First-principles data

| formula | space group | system | theory | remark | E<sub>vac</sub> − E<sub>F</sub> [eV] | experiment |
|---|---|---|---|---|---|---|
| Ti6CN5 | C2/m | (100) surface, 4.5 Å film | PBE | - | 3.2 | - |
| rock-salt titanium nitride (001) | - | slab thickness = 8.5 Å | PBE | - | 2.8 | TiN (Fm-3m): work function = 4.7 eV |
| hcp ruthenium (10-10) | - | slab thickness = 7.0 Å | AM05 | - | 4.6 | work function = 4.6 eV (single crystal, (10-10) face, recommended from several methods) |
| MoPb2 | P6422 | (0001) surface, 12.6 Å film | PBE | doubtful: the cell's symmetry or starting geometry may have kept it from a lower structure | 4.0 | - |
| SrAg2Sn2 | I4/mmm | (100) surface, 4.6 Å film | LDA | - | 4.1 | - |
| delafossite PdCoO<sub>2</sub> (11-20) | R-3m | slab thickness = 8.4 Å | PBEsol | - | 4.7 | PdCoO2 (R-3m): work function = 7.8 eV (single crystal, (0001) face, scanning tunnelling microscopy) |
| hafnium ditelluride | - | neutral Hf vacancy (V<sub>Hf</sub>) in a sheet, supercell of 36 atoms | LDA | - | 5.4 | - |
| CaPd<sub>2</sub>Si<sub>2</sub> (100) | I4/mmm | slab thickness = 8.3 Å | PBE+D2 | - | 4.1 | - |
| ordered Ta<sub>0.5</sub>Nb<sub>0.5</sub>P (010) | Imm2 | slab thickness = 6.7 Å | LDA | - | 4.7 | - |
| ordered In<sub>0.5</sub>Ga<sub>0.5</sub>Bi (001) | P-4m2 | slab thickness = 9.5 Å | PBE+D4 | doubtful: the k-mesh, or the interpolation on it, may be too coarse | 4.3 | - |
| MnFe | P4/mmm | (110) surface, 6.9 Å film | LDA | doubtful | 4.4 | - |
| TiMoSi2 | P21/m | (100) surface, 9.7 Å film | optB88-vdW | - | 4.0 | - |
| ThOs<sub>2</sub>Si<sub>2</sub> (100) | I4/mmm | slab thickness = 6.3 Å | r2SCAN | - | 4.3 | - |
| FeSb2 | Pnnm | (001) surface, 4.7 Å film | PBEsol | doubtful | 4.4 | - |
| B2 IrAl | Pm-3m | (110) surface, 19.0 Å film | r2SCAN+rVV10 | - | 5.1 | - |
| tantalum nitride | - | (11-20) slab, ~10 Å thick, outermost Ta replaced by W | PBE | - | 4.7 | - |
| AgSn2 | I4/mmm | (110) surface, 11.4 Å film | PBEsol | - | 4.3 | - |
| MoGeSi (100) | I4mm | slab thickness = 8.2 Å | optB88-vdW | - | 4.9 | - |
| Ta3Mo3N4 | P4mm | (110) surface, 4.3 Å film | PBE | - | 3.5 | - |
| hexagonal close-packed silver (10-10) | - | slab thickness = 4.9 Å | PBE | - | 4.3 | Ag (fcc (A1), Fm-3m): work function = 4.5 eV |
| CoAgAl (11-20) | P3m1 | slab thickness = 4.2 Å | PBEsol | - | 4.0 | - |
| ordered Ta<sub>0.5</sub>Nb<sub>0.5</sub>C (110) | P4/mmm | slab thickness = 6.7 Å | LDA | - | 3.6 | - |
| HfTi<sub>2</sub>N<sub>3</sub> (110) | I4/mmm | slab thickness = 6.5 Å | PBEsol | - | 2.6 | - |
| TaWS3Se | - | sheet | LDA | doubtful | 5.9 | - |
| LiIrGa<sub>2</sub> | - | (110) slab, slab thickness of about 8 Å | RPBE | - | 3.9 | - |
| WMo<sub>2</sub>Si<sub>6</sub> (001) | C222 | slab thickness = 6.6 Å | PBEsol | - | 4.4 | - |
| Li4RhH4 | I4/m | (001) surface, 4.1 Å film | PBE+rVV10L | - | 3.1 | - |
| TaWS<sub>4</sub> | Cm | atomically thin sheet, 1 layer thick | PBE+D3(BJ) | - | 5.8 | - |
| C54 titanium digermanide (001) | Fddd | slab thickness = 8.7 Å | PBEsol | - | 4.1 | - |
| epsilon-Ti2N | P42/mnm | (100) surface, 19.8 Å film | r2SCAN | - | 3.5 | - |
| PdAuSn8 | C222 | (100) surface, 6.6 Å film | PBE | - | 3.9 | - |
| InAuSb<sub>2</sub> (11-20) | R3m | slab thickness = 4.5 Å | PBE | - | 4.6 | - |